{"compound": "Er-Au compound ErAu2", "space_group": "I4/mmm", "observed": "a = 3.665, c = 8.932 Å (CaC2 type)", "method": "PBE0", "a [Å]": 3.687, "lattice parameter c [Å]": 8.968}
{"compound": "Sn2P2Se6 (tin hexaselenohypodiphosphate)", "space_group": "P2_1/c", "observed": "a = 6.808, b = 7.682, c = 11.667 Å (single crystal, 293 K, single-crystal X-ray diffraction, on the paper's own axes)", "method": "BLYP", "remark": "it relaxed far from the starting structure", "a [Å]": 7.212, "unit-cell parameter b [Å]": 8.463, "lattice parameter c [Å]": 12.645, "lattice angle β [°]": 123.85}
{"compound": "yttrium nickel germanide YNiGe3", "space_group": "Cmmm", "observed": "a = 4.054, b = 21.52, c = 4.062 Å (orthorhombic SmNiGe3-type, 300 K, Cmmm setting, powder x-ray diffraction with Si reference, on the paper's own axes)", "method": "DFT-HSE06", "a [Å]": 4.054, "unit-cell parameter b [Å]": 21.518, "lattice parameter c [Å]": 4.074}
{"compound": "Ca10Ge16B6O51", "space_group": "Pba2", "method": "RPBE", "a [Å]": 15.462, "unit-cell parameter b [Å]": 26.988, "lattice parameter c [Å]": 4.829}
{"compound": "CdP4 (cadmium tetraphosphide)", "space_group": "P2_1/c", "observed": "a = 5.27, b = 5.19, c = 7.66 Å (X-ray diffraction, on the paper's own axes)", "method": "B3LYP", "a [Å]": 5.404, "unit-cell parameter b [Å]": 5.273, "lattice parameter c [Å]": 7.791, "lattice angle β [°]": 99.80}
{"compound": "double perovskite tricalcium tungstate", "observed": "a = 5.546, b = 5.809 Å (powder X-ray diffraction, on the paper's own axes)", "method": "DFT-HSE06", "a [Å]": 5.528, "unit-cell parameter b [Å]": 5.803, "lattice parameter c [Å]": 9.707}
{"compound": "Na5Al3F14", "space_group": "P4/mnc", "observed": "a = 7.01, c = 10.41 Å (chiolite)", "method": "HSE06+D3", "a [Å]": 6.937, "lattice parameter c [Å]": 10.304}
{"compound": "FeTe2O5Br", "space_group": "P2_1/c", "method": "revTPSS", "a [Å]": 13.489, "unit-cell parameter b [Å]": 6.630, "lattice parameter c [Å]": 14.258, "lattice angle β [°]": 108.03}
{"compound": "CaCl2-type calcium dibromide", "observed": "a = 6.584, b = 6.871, c = 4.342 Å (diffraction, on the paper's own axes)", "method": "r2SCAN+D3", "a [Å]": 6.504, "unit-cell parameter b [Å]": 6.900, "lattice parameter c [Å]": 4.304}
{"compound": "Bi4O3(BO3)2", "space_group": "P2_1/c", "method": "DFT-r2SCAN", "a [Å]": 11.140, "unit-cell parameter b [Å]": 6.635, "lattice parameter c [Å]": 11.083, "lattice angle β [°]": 90.89}
{"compound": "AlB2-type holmium diboride", "observed": "a = 3.281, c = 3.813 Å (AlB2 type, polycrystal, X-ray diffraction)", "method": "r2SCAN0", "a [Å]": 3.273, "lattice parameter c [Å]": 3.814}
{"compound": "V2GeC", "space_group": "P63/mmc", "observed": "a = 3, c = 12.25 Å (MAX phase)", "method": "MS2", "a [Å]": 2.990, "lattice parameter c [Å]": 11.969}
{"compound": "wurtzite indium mononitride", "observed": "a = 3.533, c = 5.693 Å (hexagonal)", "method": "DFT-PBEsol", "a [Å]": 3.537, "lattice parameter c [Å]": 5.713}
{"compound": "BaHgSe2", "space_group": "Pmc21", "observed": "a = 4.358, b = 14.881, c = 7.59 Å (153 K, diffraction, on the paper's own axes)", "method": "vdW-DF-cx", "a [Å]": 4.361, "unit-cell parameter b [Å]": 14.801, "lattice parameter c [Å]": 7.552}
{"compound": "Ba-Sn compound BaSn5", "space_group": "P6/mmm", "observed": "a = 5.368, c = 7.097 Å (hexagonal, AlB2-derived variant, 300 K, powder x-ray diffraction with Si internal standard)", "method": "HSE06+D3", "a [Å]": 5.239, "lattice parameter c [Å]": 6.996}
{"compound": "CoTa2O6 (cobalt(II) tantalate)", "space_group": "P4_2/mnm", "observed": "a = 4.736, c = 9.171 Å (trirutile)", "method": "DFT (LDA)", "a [Å]": 4.706, "lattice parameter c [Å]": 8.881}
{"compound": "MgTe2O5", "space_group": "Pbcn", "observed": "a = 7.239, b = 10.658, c = 5.988 Å (295 K, diffraction, on the paper's own axes)", "method": "revPBE", "a [Å]": 7.483, "unit-cell parameter b [Å]": 10.994, "lattice parameter c [Å]": 6.152}
{"compound": "fcc calcium metal", "observed": "a = 5.58 Å", "method": "rVV10", "a [Å]": 5.453}
{"compound": "HgTe", "space_group": "F-43m", "observed": "a = 6.43 Å (zincblende, 298 K)", "method": "vdW-DF2", "a [Å]": 6.897}
{"compound": "α-BaZn2As2", "space_group": "Pnma", "observed": "a = 10.01, b = 4.246, c = 10.91 Å (diffraction, on the paper's own axes)", "method": "revPBE+D3", "a [Å]": 9.839, "unit-cell parameter b [Å]": 4.188, "lattice parameter c [Å]": 10.819}
{"compound": "spinel-type potassium cadmium cyanide", "observed": "a = 12.87 Å (H1_1 (spinel type), diffraction)", "method": "B3LYP", "a [Å]": 13.074}
{"compound": "potassium copper niobium sulfide K2CuNbS4", "space_group": "Fddd", "observed": "a = 5.585, b = 13.132, c = 23.126 Å (diffraction, on the paper's own axes)", "method": "r2SCAN0", "a [Å]": 5.564, "unit-cell parameter b [Å]": 13.201, "lattice parameter c [Å]": 23.149}
{"compound": "LaCuOS (lanthanum copper oxysulfide)", "space_group": "P4/nmm", "observed": "a = 3.996, c = 8.517 Å (powder, X-ray diffraction)", "method": "AM05", "a [Å]": 3.939, "lattice parameter c [Å]": 8.399}
{"compound": "CaC2 (calcium dicarbide)", "space_group": "I4/mmm", "observed": "a = 3.89, c = 6.38 Å", "method": "vdW-DF-cx", "a [Å]": 3.827, "lattice parameter c [Å]": 6.361}
{"compound": "cerium cobalt boride CeCo3B2", "space_group": "P6/mmm", "observed": "a = 5.057 Å (298 K)", "method": "vdW-DF3-opt2", "a [Å]": 5.007, "lattice parameter c [Å]": 3.000}
{"compound": "potassium zinc tin selenide K2ZnSn2Se6", "space_group": "P4/ncc", "observed": "a = 8.151, c = 19.57 Å (293 K, diffraction)", "method": "HSE06+D3", "a [Å]": 7.992, "lattice parameter c [Å]": 19.387}
{"compound": "Zn2In2S5", "space_group": "R3m", "observed": "a = 3.85, c = 46.27 Å (IIIa, 300 K)", "method": "revPBE+D3", "a [Å]": 3.852, "lattice parameter c [Å]": 45.189}
{"compound": "K3B6O10Cl (KBOC)", "space_group": "R3m", "observed": "a = 10.075, c = 8.864 Å (296 K, diffraction)", "method": "revPBE", "a [Å]": 10.249, "lattice parameter c [Å]": 9.252}
{"compound": "CuAl2-type iron hemiboride", "observed": "a = 5.078 Å (CuAl2 type)", "method": "DFT-PBEsol", "a [Å]": 4.984, "lattice parameter c [Å]": 4.156}
{"compound": "hexagonal PtSn", "observed": "a = 4.1, c = 5.42 Å (NiAs type)", "method": "vdW-DF2", "a [Å]": 4.339, "lattice parameter c [Å]": 5.720}
{"compound": "Ag2MoI4O14", "space_group": "C2/c", "method": "r2SCANh", "a [Å]": 12.603, "unit-cell parameter b [Å]": 5.689, "lattice parameter c [Å]": 17.516, "lattice angle β [°]": 99.28}
{"compound": "HgSb4S8", "space_group": "C2/c", "method": "r2SCANh", "a [Å]": 22.011, "unit-cell parameter b [Å]": 4.138, "lattice parameter c [Å]": 30.395, "lattice angle β [°]": 103.65}